DFT results

crystal	space group	system	experiment	method	remark	calculated band-gap energy [eV]
wolframite-type GaNbO₄	-	-	-	LDA	-	3.01
Ti₂TaWMo₂Co₂	Pmm2	(2,2) superlattice	-	r2SCAN	-	0.00
Pb₂SeS	R-3m	(2,2) superlattice	PbS0.5Se0.5 (alloy, Fm-3m): band gap 0.33 eV (300 K)	GW (G0W0 from PBEsol)	-	0.76
WIr₂Ga intermetallic	P4/mmm	-	-	r2SCAN	-	0.00
GaInSeS	P3m1	-	-	r2SCANh	-	1.75
Hf₂TaNbSi₂ (hafnium tantalum niobium silicide)	Pma2	(2,2) superlattice	-	r2SCAN+SOC	-	0.00
KAlSb (potassium aluminum antimonide)	C2/m	-	-	TPSS	-	0.56
MnCrB₄ (manganese chromium boride)	P6/mmm	(2,2) superlattice	-	HISS	-	0.00
Mo₂AlN (molybdenum aluminum nitride)	P-6m2	-	-	r2SCAN	-	0.00
Zn₂CrWN₄ (zinc chromium tungsten nitride)	P3m1	(2,2) superlattice	-	HSE06	-	0.00
In2SbAs	P4/nmm	2 + 2 superlattice	InAs0.50Sb0.50 (alloy, zinc blende, F-43m): band gap 0.11 eV (film, 5 K, magneto-infrared transmission)	LDA	-	0.00
Ti3InN	Pm-3m	-	-	LAK	-	0.00
Na2Cu2BrClI2	P3m1	2 + 2 superlattice	-	HSE06	-	2.60
Rb₂AgAuC₄ (rubidium silver gold carbide)	Pmmm	(1,1) superlattice	-	evGW0@r2SCAN	-	4.09
BaSrCaMgCd₂Sb₂As₂	Cm	(1,1) superlattice	-	r2SCAN	-	0.64
Al₂Se₃ (aluminum selenide)	Imm2	-	Al2Se3 (wurtzite, P63mc): band gap 3.1 eV (298 K)	PBEsol	-	1.40
FePtCo2Pd8	Pm	-	-	PBEsol+DMFT	-	0.00
Zr6Ga2CN	C2/m	1 + 1 superlattice	-	PBEsol	-	0.00
SnS₂ (tin sulfide)	I-42d	-	SnS2 (CdI2 type, berndtite, P-3m1): band gap 2.2 eV	HSE06	-	3.14
MgSnN₂ (magnesium tin nitride)	Cm	-	MgSnN2 (alloy, Fm-3m): band gap 2.3 eV	HSE06	-	1.73
Ag₂AlGaO₄ (silver aluminum gallium oxide)	P-3m1	(3,3) superlattice	-	LDA	-	0.90
BaSrAu2Si2	P-6m2	4 + 4 superlattice	-	r2SCAN	-	0.00
MgLa₂CoCd intermetallic	P4/mmm	-	-	HSE06	-	0.00
BaCo3Pb2	P6/mmm	-	-	HSE06	doubtful: the cell isn't fully relaxed	0.00
BaSrNi2Zn2Si4	C222	-	-	PBEsol	-	0.00
rutile GeO₂	P4₂/mnm	-	band gap 4.68 eV (rutile)	LDA (VWN)	-	1.62
VCrPt₂ intermetallic	P4/mmm	(1,1) superlattice	-	PBEsol+SOC	-	0.00
PtAuNiGa intermetallic	P4/nmm	(1,1) superlattice	-	optB88-vdW	-	0.00
VRuNiPt intermetallic	Pmmm	-	-	LDA	-	0.00
LaLuO3	P2/c	2 + 2 superlattice	LaLuO3 (Pnma): optical gap 5.6 eV (at an unstated temperature, on a single crystal)	HSE06	-	5.32
VWBC	Pmn2₁	(1,1) superlattice	-	r2SCAN	-	0.00
Hf₃Nb₃Sn₂ intermetallic	R-3	(2,2) superlattice	-	HSEsol	-	0.00